First-principles data

Compound, Space group, Case, Method, Remark, Result, experiment
TiSn4S9Se, "P3m1, #156", -, r2SCAN, -, theoretical band gap 0.40 eV, -
SnCl4, P2/c, -, HSE06@PBE, -, theoretical smallest direct gap 3.756 eV, -
yuanjiangite (AuSn), -, -, revPBE, -, density of states within about 0.2 eV of the Fermi level 0.317 states/eV per atom; mean Fermi velocity 11.41 10⁵ m/s, -
CdGeP2 chalcopyrite, -, -, r2SCAN, -, volume 22.5 Å³/atom, volume 22.15 Å³/atom (diffraction)
nitratine (NaNO3), R-3c, +1.5% biaxial strain in the (11-20) plane, PET-OMAD-S (machine-learned potential), -, volume 12.7 Å³/atom, unstrained NaNO3 (R-3c): volume 12.69 Å³/atom (diffraction)
ordered Cd0.8Hg0.2S, "Imm2, #44", +3% biaxial (001) strain at constant perpendicular cell length, Stillinger-Weber (force field), -, lowest optical phonon at the zone centre (negative if imaginary) 65.02 cm⁻¹, -
ScNbO4, P-4m2, -, r2SCAN, -, theoretical smallest direct gap 2.514 eV, "ScNbO4 (monoclinic wolframite-type, P2/c): band gap 4.8 eV (powder, UV-vis diffuse reflectance)"
FeO, Fm-3m, -, LDA, -, volume 9.2 Å³/atom, "volume 10.12 Å³/atom (298 K, diffraction)"
LiCuIn2, "F-43m, #216", -, PBEsol, -, density 6.869 g/cm³; mean distance to the nearest neighbour 2.867 Å; lattice constant a 6.621 Å; mean distance from the Cu site to its 8 nearest neighbours 2.867 Å, -
L12 Ni3Si, -, -, PBE, doubtful, density of states within about 0.2 eV of the Fermi level 0.483 states/eV per atom, -
ordered W0.5Mo0.5, "Imma, #74", -, r2SCAN, -, theoretical band gap 0.00 eV, -
Mo3ReS5Se3, "P3m1, #156", -, GFN1-xTB (tight binding), doubtful: it relaxed to a cell whose proportions differ from the given one's by over 8%, density of states within about 0.4 eV of the Fermi level 0.300 states/eV per atom, -
Hf2TiN3, P-3m1, -, SevenNet-l3i5 (machine-learned potential), -, formation energy -1.76 eV/atom, -
ordered RuGe0.5Si0.5, "Pmn21, #31", biaxially strained by -1% in the (001) plane, PBEsol, -, volume 13.7 Å³/atom, -
InP, "Pa-3, #205", fixed InAs cell, PBEsol, -, mean distance to the nearest neighbour 2.556 Å; mean distance from the P site to its 4 nearest neighbours 2.651 Å, -
K3Cl2I, P-6m2, -, SevenNet-l3i5+D3(BJ) (machine-learned potential), -, bulk modulus 15 GPa, -
CrTiN2, "P63/mmc, #194", -, MACE-MPA-0 (machine-learned potential), -, shear modulus (Hill average) 102.2 GPa; Young's modulus (Hill average) 266.3 GPa; elastic constant C11 368.1 GPa; elastic constant C12 125.8 GPa; elastic constant C13 159.3 GPa; elastic constant C33 401.2 GPa, -
Ti12Cd2TlSn, "P-6m2, #187", -, PBE, doubtful: it includes the strain energy of another functional's geometry, formation energy -0.03 eV/atom, -
alpha-GeTe, -, -, optB88-vdW, without LO-TO splitting, highest zone-center phonon frequency 164 cm-1, "highest zone-centre phonon 127 cm⁻¹ (rhombohedral ferroelectric, Raman scattering)"
LuAlHfO5, "Amm2, #38", -, MACE-MPA-0 (machine-learned potential), without LO-TO splitting, highest zone-center phonon frequency 774 cm-1, -
CoCu2Al, "R-3m, #166", -, PBEsol, -, density 7.376 g/cm³; mean distance to the nearest neighbour 2.533 Å; lattice constant a 2.591 Å; lattice constant c 24.74 Å; mean distance from the Co site to its 12 nearest neighbours 2.555 Å, -
HfTiNbN3, P3m1, -1.6% biaxial strain in the (0001) plane, PBE, -, lattice constant a 3.074 Å; lattice constant c 7.728 Å; density 9.484 g/cm³; mean distance to the nearest neighbour 2.173 Å; shortest distance from N to its first shell of neighbours 2.117 Å; longest distance from N to its first shell of neighbours 2.230 Å, -
NiS, "P63/mmc, #194", -, PBE, -, density of states within about 0.4 eV of the Fermi level 1.018 states/eV per atom, -
PtNi3Al4, "R3, #146", -1% [0001] uniaxial strain, PBEsol, doubtful, density of states within about 0.2 eV of the Fermi level 0.256 states/eV per atom, -
LuAl3O6, "R3, #146", -, PBE, -, theoretical smallest direct gap 5.158 eV, -
Hf2TiC3, P2/m, -3.6% biaxial strain in the (001) plane, PBE, -, density of states within about 0.4 eV of the Fermi level 0.144 states/eV per atom, -
zincblende HgTe, -, -, PBEsol, -, lattice constant a 6.517 Å; density 7.874 g/cm³; mean distance to the nearest neighbour 2.822 Å, "a = 6.453 Å (zincblende, 300 K), density 8.17 g/cm³"
KBiTiO4, P4/nmm, -, MACE-MPA-0 (machine-learned potential), -, lowest optical phonon at the zone centre (negative if imaginary) -147.6 cm⁻¹, -
half-Heusler NbFeSb, -, -, r2SCAN, -, Poisson's ratio (Hill average) 0.288; longitudinal speed of sound in a polycrystal 5.876 km/s; transverse speed of sound in a polycrystal 3.207 km/s; elastic Debye temperature 411.6 K, "Debye temperature 375 K (polycrystal, calorimetric, C/T vs T² fit below 11 K)"
SnTe2, "Fd-3m, #227", -, SCAN, -, density of states within about 0.4 eV of the Fermi level 0.584 states/eV per atom, -
ordered Hf0.5Ti0.5GeO4, "C2/m, #12", biaxially strained by +1% in the (010) plane, HSE06, -, theoretical smallest direct gap 3.082 eV, -
α-quartz SiO2, -, -1.2% [0001] uniaxial strain, Tersoff (force field), -, "energy relative to the unstrained cell 0.400 meV/atom; uniaxial stress, positive in tension -0.794 GPa", -